{"compound": "Ag2GeS2Te", "space_group": "Imm2", "method": "PBE0-1/3+SOC", "calculated band gap [eV]": 2.2}
{"compound": "full-Heusler Co2MnGa", "system": "+0.8% [110] uniaxial strain", "method": "optB86b-vdW", "calculated band gap [eV]": 0.0, "lab value": "unstrained Co2MnGa (Fm-3m): band gap 0 eV (a metal, no gap)"}
{"compound": "beta-Sn", "system": "+1% [001] uniaxial strain", "method": "DFT-HSE06", "calculated band gap [eV]": 0.0, "lab value": "unstrained Sn (I41/amd): band gap 0 eV (a metal, no gap)"}
{"compound": "MgCd5Zn4Sn2", "space_group": "I4/mmm", "method": "HISS", "calculated band gap [eV]": 0.0}
{"compound": "Y5C", "space_group": "R-3m", "method": "r²SCAN+D3(BJ)", "calculated band gap [eV]": 0.0}
{"compound": "AgLi2LaP2", "space_group": "P-3m1", "system": "on the lattice of NaLi2LaP2", "method": "SCAN0", "calculated band gap [eV]": 1.8}
{"compound": "Sn2PbSi", "space_group": "P-6m2", "system": "-3% [0001] uniaxial strain", "method": "mBEEF", "calculated band gap [eV]": 0.0}
{"compound": "Ti3Co", "space_group": "Immm", "system": "+3% shear deformation between [100] and [001]", "method": "DFT-HSE06", "calculated band gap [eV]": 0.0, "lab value": "unstrained Ti3Co (phase not stated): band gap 0 eV (a metal, no gap)"}